Computed values

Calculations on the (010) facet of Pb$_4$SnSe$_4$Te (space group Cm) (6.5 Å thick) with DFT (PBEsol) yield a computed band gap of 0.4 eV. In the lab, bulk Pb4SnSe4Te (alloy, Fm-3m) shows a band gap of 0.14 eV (300 K, handbook value).
With mBJ, we obtain for Zn$_7$S$_4$Se$_3$ (space group Cm) a computed widest gap near the Fermi level of 3.069 eV and a computed gap between filled and empty levels of 3.069 eV.